sphalerite (ZnS), uniaxially strained by +2.4% along [111]
functional: DFT-PBEsol
remark: without LO-TO splitting
highest optical phonon frequency at Γ: 276 cm⁻¹
experiment: unstrained ZnS (F-43m): highest zone-centre phonon 278 cm⁻¹ (at 16 K, by Raman scattering)